{"compound": "NdHf2F11", "space_group": "Ibam", "method": "DFT (r2SCAN)", "mass per unit volume [g/cc]": 5.57, "ΔE vs. competing phases [meV per atom]": 7}
{"compound": "MgSnN2", "space_group": "Pna21", "method": "DFT (r2SCAN)", "minimum swap energy ΔE_swap over pairs of unlike atoms [eV]": 1.30}
{"compound": "Y4HfN5", "space_group": "R-3m", "system": "neutral N vacancy, N-rich", "method": "DFT (r2SCAN)", "E_f [eV]": 4.2}
{"compound": "CuCdAlTe3", "space_group": "C222_1", "system": "neutral V_Cu center, Cu-rich", "method": "r2SCAN+rVV10", "E_f [eV]": 0.4}
{"compound": "Ba2CaO3", "space_group": "P-3m1", "system": "Co_i center", "method": "DFT (r2SCAN)", "remark": "may include the filling of a band", "E_bind (single Co interstitial) [eV]": -2.97}
{"compound": "V12RhGe3", "space_group": "Fm-3", "method": "DFT (r2SCAN)", "mass per unit volume [g/cc]": 7.30, "ΔE vs. competing phases [meV per atom]": 5, "E_coh [eV atom⁻¹]": 4.95, "D(EF) [per eV per atom]": 1.12}
{"compound": "NiTeO3", "space_group": "Pnma", "method": "r2SCAN+U", "E_form [eV atom⁻¹]": -1.2}
{"compound": "Cu2GaAlS4", "space_group": "I-4", "method": "hybrid DFT (HSE06)", "computed minimum direct band gap [eV]": 2.65, "computed band-gap energy (incl. SOC) [eV]": 2.65}
{"compound": "WC-type RuB", "system": "dilute Li impurity", "method": "DFT (r2SCAN)", "solution enthalpy ΔH_sol of lithium [eV]": 1.37, "lithium solution energy E_sol at saturation [eV]": 1.75, "change in supercell volume due to one Li atom [Å3]": 3.1}
{"compound": "SnNb2O6", "space_group": "C2/c", "system": "(100) surface", "method": "DFT (r2SCAN)", "E_ads(H) on an anion [eV]": 0.48}
{"compound": "Sr3FeTiO7", "space_group": "I4mm", "method": "r2SCAN+U", "remark": "the magnetic order is undecided", "largest site-resolved magnetic moment [Bohr magnetons]": 3.49, "net magnetization [T]": 0.31, "unsigned degree of spin polarisation at EF [%]": 100, "energy gain of the FM state over the most stable alternative spin configuration [meV per magnetic atom]": 0.0}
{"compound": "La3Au9In2", "space_group": "Immm", "system": "(123) surface", "method": "DFT (r2SCAN)", "work function Φ [eV]": 3.8}
{"compound": "AgCuHgSiS4 (101)", "space_group": "I-4", "method": "r2SCAN+rVV10", "surface formation energy [J/m2]": 0.5}
{"compound": "orthorhombic CdSnO3", "method": "G0W0@r2SCAN, before the exciton", "computed G0W0 band gap without excitonic effects [eV]": 2.83}
{"compound": "MgCl6", "space_group": "C2/m", "system": "(201) surface", "method": "r2SCAN+rVV10", "surface formation energy [J/m2]": 0.2}
{"compound": "Zr3Ru", "space_group": "P4/mmm", "method": "DFT (r2SCAN)", "computed bandgap [eV]": 0.0}
{"compound": "NbAuAl2 (101)", "space_group": "P4/mmm", "method": "DFT (r2SCAN)", "work function Φ [eV]": 4.4}
{"compound": "HfTa3N6", "space_group": "Ia-3", "method": "DFT (r2SCAN)", "incompressibility [GPa]": 280}
{"compound": "Hf3O", "space_group": "R-3c", "system": "(11-26) surface", "method": "r2SCAN+rVV10", "surface formation energy [J/m2]": 2.5}
{"compound": "Sr3Cu2Sc2O5S2", "space_group": "I4/mmm", "method": "r2SCAN+rVV10", "net magnetic moment μ [Bohr magnetons per atom]": 0.0}
{"compound": "ZrBi", "space_group": "Fm-3m", "method": "r2SCAN+rVV10", "mean atomic volume [Å^3/atom]": 26, "expt.": "ZrBi (Cmcm): volume 24.80 Å³/atom (293 K, diffraction)"}
{"compound": "VNi15Al4", "space_group": "P4/mmm", "method": "DFT (r2SCAN)", "shear modulus G [GPa]": 107, "elastic modulus (E) [GPa]": 274}
{"compound": "BaHgSe2", "space_group": "Pmc21", "system": "element: Hg", "method": "r2SCAN+rVV10, harmonic", "lowest Γ-point optical phonon frequency (r2SCAN, negative if imaginary) [1/cm]": 21, "max. phonon frequency at q = 0 (r2SCAN, without NAC) [1/cm]": 240, "lowest cell-doubling phonon frequency (r2SCAN, negative if imaginary) [1/cm]": 15, "r2SCAN most negative phonon frequency (0 if no imaginary modes) [1/cm]": 0, "highest frequency in the r²SCAN phonon dispersion [1/cm]": 245, "average phonon frequency ⟨ω⟩ calculated with r2SCAN [1/cm]": 100}
{"compound": "brookite TiO2", "system": "Cr_Ti center", "method": "the study of a defect (r2SCAN, against HSE06's band edges)", "defect formation energy (DFE) with EF at the center of the band gap, under defect-favoring growth conditions [eV]": 0.47, "defect formation energy at mid-gap on the lowest-energy site under the most favorable growth conditions [eV]": 0.47}
{"compound": "CaHfO3 (211)", "space_group": "I4/mcm", "method": "DFT (r2SCAN)", "remark": "perhaps lowered by a distortion", "surface formation energy [J/m2]": 1.4}
{"compound": "Zr4BeN2", "space_group": "Cmcm", "method": "DFT (r2SCAN)", "E_form [eV atom⁻¹]": -1.2}
{"compound": "Sc5Pt2", "space_group": "Ibam", "method": "DFT (r2SCAN)", "E_form [eV atom⁻¹]": -0.9}
{"compound": "CdZnS2", "space_group": "P-4m2", "method": "hybrid DFT (HSE06)", "net magnetic moment μ [Bohr magnetons per atom]": 0.0}
{"compound": "Ag3ScCl6", "space_group": "R-3", "method": "DFT (r2SCAN)", "computed minimum direct band gap [eV]": 3.13}
{"compound": "Zn5SeS4", "space_group": "I-4", "method": "r2SCAN+rVV10", "mass per unit volume [g/cc]": 4.45, "ΔE vs. competing phases [meV per atom]": 4, "E_coh [eV atom⁻¹]": 3.28}
{"compound": "Li2BaAs (100)", "space_group": "Pmmn", "method": "r2SCAN+rVV10", "surface formation energy [J/m2]": 0.6}
{"compound": "ThTe3", "space_group": "Cmcm", "method": "r2SCAN+rVV10", "net magnetic moment μ [Bohr magnetons per atom]": 0.0}